First-principles data

Formula  Symmetry  Case  Theory  Cell volume per atom [Å³ per atom]  experiment
orthorhombic CuNiS$_6$  #34  -  r2SCAN+rVV10  16.9  -
orthorhombic HfNi$_4$Si  #65  -  r2SCAN  12.4  -
PdGeF6  R-3  -  PBE  13.7  -
trigonal Ho$_2$O$_2$Se  #164  -  PBE  17.2  volume = 16.98 Å³/atom (diffraction)
tetragonal K$_3$Co$_4$O$_8$  #99  -  r2SCAN+U  15.1  -
rhombohedral Cs$_2$Li$_5$Zn$_2$Cl$_{11}$  #146  -  r2SCAN  27.5  -
orthorhombic SrMnTc$_2$O$_6$  #44  -  r2SCAN+U  11.7  -
triclinic Be$_3$P$_4$O$_{13}$  #1  -  r2SCAN  12.2  -
wurtzite LaN  P63mc  -  PBE  22.1  LaN (Fm-3m): volume = 18.30 Å³/atom (diffraction)
monoclinic KYSiS$_4$  #4  -  r2SCAN  24.8  -
Hf2WCoB4  Immm  -  PBE  11.8  -
monoclinic GdTi$_3$Te$_6$  #12  -  r2SCAN+rVV10  28.7  -
V2(BO3)(CO3)  R32  -  r2SCAN  9.3  -
hexagonal LaMgPd  #189  -  r2SCAN  24.0  -
hexagonal ScCo$_3$B$_2$  #191  -  r2SCAN  10.1  volume = 10.27 Å³/atom (diffraction)
Li4MnOBr4  P3m1  -  r2SCAN  18.7  -
orthorhombic YPdC$_2$  #38  spin-restricted  r2SCAN  13.7  -
rhombohedral Cu$_3$FeF$_6$  #148  -  r2SCAN+U  14.3  -
orthorhombic Li$_2$WO$_4$  #63  -  PBE  12.4  Li2WO4 (C2/c): volume = 10.36 Å³/atom (diffraction)
tetragonal CeZr$_2$O$_6$  #137  -  r2SCAN  11.9  -
monoclinic InCr$_5$S$_8$  #8  -  r2SCAN  18.5  -
β-Si3N4  P63/m  -  r2SCAN  10.4  volume = 10.39 Å³/atom (150 K, diffraction)
NiAs-type MgTe  #194  -  HSE06  26.1  MgTe (P63mc): volume = 33.00 Å³/atom (diffraction)
rhombohedral Tl$_2$Bi$_2$MnSe$_5$  #166  -  r2SCAN+rVV10  27.8  -